Computed values

When SnGeSeTe (Pm) (+1.6% uniaxial strain along [010], other dimensions held) is calculated with HSE06@PBE, the calculated E_g^dir is 0.939 eV.
When calcium manganese arsenide (CaMn2As2) (No. 164) (+2% (0001) biaxial strain) is calculated with rSCAN, the calculated E_g^dir is 1.219 eV.
When WO3 (P4/nmm) is calculated with GGA-PBE, the calculated E_g^dir is 0.612 eV. In experiments on WO3 (P21/c), the smallest direct gap is 3.5 eV (direct optical gap, photoelectrochemical).
We ran GGA-PBEsol on β-quartz germanium dioxide (No. 180) (remark: doubtful) and found that its calculated E_g^dir is 3.017 eV. As measured, GeO2 (rutile, P42/mnm) has a band gap of 4.68 eV.
We ran SCAN on SiSn (No. 160) (-2% (0001) biaxial strain) and found that its calculated E_g^dir is 0.990 eV.
We ran LDA on magnesium germanium nitride (MgGeN2) (No. 160) (+2% (0001) biaxial strain) and found that its calculated E_g^dir is 0.175 eV. Experimentally, MgGeN2 (Pna21) has a band gap of 4.28 eV (film, optical transmittance).
We ran GW (G₀W₀@PBE) on cubic CsPbBr3 (Pm-3m) (-2% biaxial strain in the (111) plane) and found that its calculated E_g^dir is 2.718 eV.
We ran HSE06@PBE on tantalum niobium oxide (TaNbO5) (No. 6) (+2% (010) biaxial strain) and found that its calculated E_g^dir is 4.578 eV.
We ran GW (G₀W₀@LDA) on CuAu-ordered Ga2PAs (P-4m2) and found that its calculated E_g^dir is 1.844 eV. Experimentally, GaP0.5As0.5 (alloy, F-43m) has a smallest direct gap of 2.04 eV (polycrystal, 1e+17 carriers per cm³, 300 K, electroreflectance).
We ran r2SCAN0 on MgAl2SiO6 (P-3m1) (+1.5% biaxial strain in the (0001) plane) and found that its calculated E_g^dir is 3.866 eV.
We ran GGA-PBE on lanthanum scandium yttrium oxide (LaScY2O6) (No. 146) and found that its calculated E_g^dir is 4.396 eV.
When Li6SbBi (No. 166) ((0001) in-plane biaxial strain of +1%, no out-of-plane cell relaxation) is calculated with HSE06@PBE, the calculated E_g^dir is 1.655 eV.
We ran PW91 on β-B2HfO5 and found that its calculated E_g^dir is 4.545 eV.
We ran r²SCAN on rock-salt yttrium nitride and found that its calculated E_g^dir is 0.935 eV. Measurements on YN (Fm-3m) find a smallest direct gap of 1.45 eV (powder, optical absorption edge).
When GeSi2N4 (No. 6) is calculated with GFN1-xTB (tight binding), the calculated E_g^dir is 4.177 eV.
We ran PBE0@PBE on Na2ClBr (No. 166) (+2% (10-10) biaxial strain) and found that its calculated E_g^dir is 5.922 eV.
We ran revPBE on hafnium germanate (HfGeO4) (No. 115) (at the lattice parameters of HfSnO4) and found that its calculated E_g^dir is 0.390 eV.
We ran LDA on magnesium zinc oxide (MgZn2O3) (No. 36) (-3% (001) biaxial strain) and found that its calculated E_g^dir is 1.608 eV. When MgZn2O3 (alloy, P63mc) is measured, the band gap is 3.99 eV (film, optical transmission).
We ran HSE03 on a 2D sheet of gallium(II) sulfide (GaS) and found that its calculated E_g^dir is 3.222 eV.
We ran GW (G₀W₀@PBE) on LaAlO3 (P3m1) and found that its calculated E_g^dir is 3.578 eV. As measured, LaAlO3 (R-3c) has a band gap of 5.6 eV (single crystal, optical measurement).
When BaSnHfTiO6 (No. 216) is calculated with r²SCAN, the calculated E_g^dir is 2.929 eV.
When SnGe7Se8 (No. 8) (+2.4% (001) biaxial strain) is calculated with GLLB-SC, the calculated E_g^dir is 1.922 eV.
When Sn3GeO8 (No. 121) is calculated with HSE06@PBE, the calculated E_g^dir is 2.366 eV.
We ran LDA on hafnium zirconium selenide (HfZrSe4) (No. 164) ((0001) in-plane biaxial strain of +2%, no out-of-plane cell relaxation) (remark: doubtful: the gap is so narrow that the bands may be crossed or inverted) and found that its calculated E_g^dir is 0.803 eV.